Calculated properties

With HSE06@PBE, we obtain for an atomically thin sheet of ordered Sb2Se1.5Te1.5 (Pm, No. 6) (layer count 2) a theoretical band gap of 0.75 eV. Experiment gives bulk Sb2Se1.5Te1.5 (alloy) an optical gap of 0.09 eV (optical properties).

Calculations on InGa3Al2As6 (Pm, No. 6) with revPBE+D3(BJ) yield a hole mass (harmonic mean over directions) of 0.118 m_e.

Calculations on Fe_Sc in ScAl2N3 (P6_3mc, No. 186) (sublattice concentration 1/6) with r²SCAN yield a net spin moment of the cell of 5 μB and a largest spin moment on one atom of 3.448 μB.

With LDA, we obtain for an atomically thin sheet of FeBi2Se4 (R-3m, No. 166) (layer number N = 1) a cleavage energy of 0.28 J/m2.

With GGA-PBEsol, we obtain for C_P (site 1 of 2) in Pb2Ti2P3F3 (P2/m, No. 10) (sublattice concentration 1/9) a density of states within about 0.4 eV of the Fermi level of 0.405 states/eV per atom.

Calculations on Zr3CuPd3Si2 (P-62m, No. 189) with GGA-PBEsol yield a density of 8.193 g/cm³, a mean distance to the nearest neighbour of 2.557 Å, a lattice constant a of 6.627 Å, a lattice constant c of 3.797 Å, a mean distance from Cu to its 9 nearest neighbours of 2.592 Å and a mean distance from Pd to its 9 nearest neighbours of 2.771 Å.

With r²SCAN+rVV10, we obtain for TaP (I4_1md, No. 109) a theoretical band gap of 0.00 eV. When it is measured, the band gap is 0 eV (metallic, no gap).

With GGA-PBEsol, we obtain for a (100) film of HfZrSi2 (about 11 Å thick (on the ordered crystal's own axes)) a work function of 3.70 eV.

With GGA-PBEsol, we obtain for the ordered Mg0.6Zn0.4O (110) surface (I4/mmm, No. 139) (8.5 Å thin film) a mean distance to the nearest neighbour of 2.101 Å, a distance between the film's outermost nuclei of 6.491 Å and a shortest distance between two atoms of 2.084 Å.

Calculations on neutral Vac_Ga in Ti4GaC2Bi (P-6m2, No. 187) (periodic cell with 32 atoms) with GGA-PBE yield a density of states within about 0.4 eV of the Fermi level of 0.622 states/eV per atom.

Calculations on the Na3Cl2Br (11-20) surface (P-6m2, No. 187) (8.0 Å thin film) with PBE+D3(BJ) yield an electron affinity of 2.38 eV.

With r²SCAN+rVV10, we obtain for ordered WTe1.5S0.5 (Cm, No. 8) a lattice constant a of 11.92 Å, a lattice constant b of 6.873 Å, a lattice constant c of 8.145 Å, a density of 8.829 g/cm³, a mean distance to the nearest neighbour of 2.564 Å and a β of the conventional cell of 118.1 °.